Q: What does r2SCAN+D3(BJ) give for ordered Ca3Mg0.5Cd1.5In0.5Ga0.5 (I4mm)?
A: The density of states within about 0.4 eV of the Fermi energy is 0.557 states/eV per atom and the ΔH_mix relative to Ca6MgCd3Ga2 (I4mm) and Ca6MgCd3In2 (I4mm) is 5.703 meV/atom.

Q: What does DFT-PBEsol give for Al2HgInZn2 (P4mm) (remark: doubtful)?
A: The density of states within about 0.4 eV of the Fermi energy is 0.321 states/eV per atom.

Task: estimate the MS-PBEl result for Ni4NbWAl6 (C2/m) (on the lattice of Ti4NbWAl6) (remark: doubtful: the average over energy may be far from the value at the Fermi level itself, and can even change the other way).
Answer: density of states within about 0.4 eV of the Fermi energy 0.654 states/eV per atom

Q: What does DFT-PBEsol give for Sc6Ni3RhCo2 (Immm)?
A: The density of states within about 0.4 eV of the Fermi energy is 0.652 states/eV per atom, the G_Hill is 46.04 GPa, the Hill-averaged Young's modulus is 123.4 GPa, the Poisson's ratio from the Hill-averaged bulk and shear moduli is 0.340, the isotropic aggregate V_P is 5.587 km s⁻¹ and the transverse sound velocity v_t of the polycrystalline aggregate is 2.751 km s⁻¹.

Task: estimate the DFT (LDA) result for ordered ScAgAl0.75In0.25 (Imm2).
Answer: density of states within about 0.4 eV of the Fermi energy 0.699 states/eV per atom

Q: What does rVV10 give for Hf3ZrS5Te3 (P3m1)?
A: The density of states within about 0.4 eV of the Fermi energy is 0.291 states/eV per atom, the G_Hill is 20.34 GPa, the Hill-averaged Young's modulus is 50.69 GPa, the C11 is 97.67 GPa, the C12 is 20.59 GPa and the C13 is 12.17 GPa.

Q: What does DFT-PBEsol give for Cu8NiCo3 (P-3m1)?
A: The density of states within about 0.4 eV of the Fermi energy is 0.799 states/eV per atom, the spin polarization around the Fermi energy is -48.71 %, the G_Hill is 76.57 GPa, the Hill-averaged Young's modulus is 202.3 GPa, the C11 is 331.2 GPa and the C12 is 144.9 GPa.

Task: estimate the r2SCAN+rVV10 result for spinel V2MgO4 (Fd-3m) (uniaxial [001] strain of +0.8%) (remark: not the ground state).
Answer: density of states within about 0.4 eV of the Fermi energy 0.507 states/eV per atom, spin polarization around the Fermi energy 99.43 %, maximum local spin moment 1.641 μB, strain-induced change in total energy 0.111 meV/atom and uniaxial stress (+ tensile, − compressive) 0.421 GPa
As measured, V2MgO4 (Fd-3m) has an ordered moment of 0.47 μB (for V, the component along c, at a low temperature, by neutron diffraction, on a single crystal).